DFT results

compound  symmetry  system  functional  remark  result  observed
YSc₂In₂N₅  C2/m  -  LAK  doubtful: it includes the strain energy of another functional's geometry  formation energy -1.17 eV atom⁻¹  -
ZrS₃  P2₁/m  sheared by +2.25% between the [001] and [010] axes  DFT (LDA)  -  calculated electronic band gap 0.89 eV  unstrained ZrS3 (P21/m): band gap 1.91 eV
C4H4N6S2  C2/c  at 2 GPa  r²SCAN+D3(BJ)  -  lowest optical phonon frequency at Γ (imaginary shown as negative) 58.64 cm^-1  -
Pt₂GeSi  Pmc2₁  -  DFT (PBEsol)  -  density of states within about 0.2 eV of the Fermi energy 0.237 states/eV per atom  -